Calculated properties

## CdGaAlSe3Te in P1
r2SCAN+rVV10+SOC results
remark: doubtful: it includes the strain energy of another functional's geometry
energy of formation: -0.74 eV per atom

## Sn3Bi2Se6 in P-31m
DFT (r2SCAN) results
energy of formation: -0.35 eV per atom

## CsAgBr2 in R-3m
DFT (LDA) results
energy of formation: -1.40 eV per atom

## Heusler TiPd2Sn
OFR2 results
energy of formation: -0.60 eV per atom

## AgIn2AsS2 in I-4m2
MACE-MPA-0 (machine-learned potential) results
energy of formation: -0.36 eV per atom

## AuCu in Pmma
OFR2 results
remark: doubtful: it includes the strain energy of another functional's geometry
energy of formation: -0.04 eV per atom
measured: AuCu (P4/mmm): formation enthalpy -18 kJ/mol, or -0.093 eV/atom (320 K)

## VCo in Pm-3m
DFT (PBEsol) results
energy of formation: -0.05 eV per atom

## Pd2AgGa in I4/mmm
MS2 results
remark: doubtful: it includes the strain energy of another functional's geometry
energy of formation: -0.43 eV per atom

## CaMg2S3 in Immm
hybrid DFT (HSE06) results
energy of formation: -1.77 eV per atom

## Hf3ScTi4P4 in I4mm
DFT (r2SCAN) results
energy of formation: -1.22 eV per atom

## Pt2CuAl in P4/mmm
r2SCAN-L results
energy of formation: -0.68 eV per atom

## Al2Sn4O11 in P-1
r2SCAN+D3(BJ) results
energy of formation: -2.21 eV per atom

## Sn5S4Se in R-3m
N12 results
energy of formation: -0.36 eV per atom

## HfZr5As8 in I-4
hybrid DFT (HSE06) results
energy of formation: -1.07 eV per atom

## YCd2AsO6 in R3
DFT (PBEsol) results
energy of formation: -1.83 eV per atom

## Hg2MgSeTe2 in Cm
r2SCAN+rVV10 results
energy of formation: -0.48 eV per atom

## Hf4MoPd in P4/mmm
hybrid DFT (HSE06) results
remark: doubtful: it includes the strain energy of another functional's geometry
energy of formation: -0.19 eV per atom

## Yb2AgRu3Si4 in C222
r2SCAN-L results
energy of formation: -0.65 eV per atom

## CaZn2Al2 in P4/nmm
hybrid DFT (HSE06) results
energy of formation: -0.25 eV per atom

## Ti3VCN3 in P4mm
DFT (PBEsol) results
energy of formation: -1.51 eV per atom

## KNaAg2Se2 in P-3m1
WC results
energy of formation: -0.66 eV per atom

## HfNi2Si2 in I4/mmm
BLYP results
energy of formation: -0.57 eV per atom

## SrPd5 in P6/mmm
RPA@r2SCAN results
energy of formation: -0.34 eV per atom

## RbAuC2 in P42/mmc
DFT (LDA) results
remark: doubtful: it relaxed to a cell whose proportions differ from the given one's by over 8%
energy of formation: 0.33 eV per atom

## Ru2Ir in P-6m2
RPA@PBEsol results
remark: doubtful: it includes the strain energy of another functional's geometry
energy of formation: -0.05 eV per atom

## TiNbGa6 in P4/mmm
r2SCAN+rVV10 results
energy of formation: -0.40 eV per atom

## Ta2InC in R3m
DFT (r2SCAN) results
energy of formation: -0.49 eV per atom

## Rb4AuICl2 in P2/m
rev-vdW-DF2 results
energy of formation: -1.56 eV per atom

## BiInSe2 in R3m
DFT (r2SCAN) results
energy of formation: -0.41 eV per atom

## Mg4PAsI2 in P2/m
DFT (PBEsol) results
energy of formation: -0.83 eV per atom

## PbBe2ZnSe4 in Pm
PET-MAD-S 1.6 (machine-learned potential) results
energy of formation: -0.67 eV per atom

## In5AlN4As2 in P3m1
PET-OMat-S (machine-learned potential) results
energy of formation: 0.05 eV per atom